## tetragonal Mn₂Ca₃O₇
DFT-r2SCAN results
volume: 11.0 Å³/atom
measured: Mn2Ca3O7 (Cmcm): volume = 11.21 Å³/atom (diffraction)

## stannite Cu2CdGeSe4 (I-42m)
DFT-r2SCAN results
calculated band gap: 0.12 eV
measured: band gap = 1.2 eV (tetragonal stannite, single crystal, 300 K, optical absorption)

## MgB₂C₂ (No. 64)
DFT-HSE06 results
calculated band gap: 1.89 eV

## Ir₂Ca₃Ge₃ (No. 63)
DFT-r2SCAN results
volume: 20.7 Å³/atom